First-principles data

Bi2 Sb2 Se3 (R3̄m, rhombohedral) by r²SCAN+D4 => volume per atom 30 Å3/atom
La3 N3 Ni2 Si2 (I4/mmm, tetragonal) by r²SCAN+rVV10 => volume per atom 16 Å3/atom
As2 S5 (Fdd2, orthorhombic) by r²SCAN+rVV10 => volume per atom 28 Å3/atom
Al3 Co7 (P4/mmm, tetragonal) by r²SCAN => volume per atom 11 Å3/atom
YBi(PO4)2 (I-4m2) by HSE06 => volume per atom 13 Å3/atom
In1 S3 Y1 (Pnma, orthorhombic) by r²SCAN => volume per atom 21 Å3/atom
Ag2 Ge1 O3 (P2₁2₁2₁, orthorhombic) by r²SCAN => volume per atom 14 Å3/atom
Be2 Hg1 Te3 (Cc, monoclinic) by HSE06 => volume per atom 26 Å3/atom
Bi2 Ge2 Se5 (P3̄m1, trigonal) by HSEsol => volume per atom 25 Å3/atom
Cu1 Ga1 S4 Sn1 (Imma, orthorhombic) by r²SCAN+rVV10 => volume per atom 19 Å3/atom
Ag1 Mg3 (P6₃/mmc, hexagonal) by r²SCAN => volume per atom 20 Å3/atom
monoclinic PdSe₂ by HSE06 => volume per atom 21 Å3/atom; vs measured: PdSe2 (Pbca): volume = 21.20 Å³/atom (diffraction)
Ba1 Hg1 Sn1 (P6₃/mmc, hexagonal) by r²SCAN+rVV10 => volume per atom 33 Å3/atom; vs measured: volume = 33.17 Å³/atom (diffraction)
Bi1 Sb1 (R3m, rhombohedral) by HSE06+D3 => volume per atom 31 Å3/atom
Bi3 O3 S1 (R3̄, rhombohedral) by r²SCAN => volume per atom 20 Å3/atom
Ag5 Cr2 F12 (C2/m, monoclinic) by r²SCAN => volume per atom 14 Å3/atom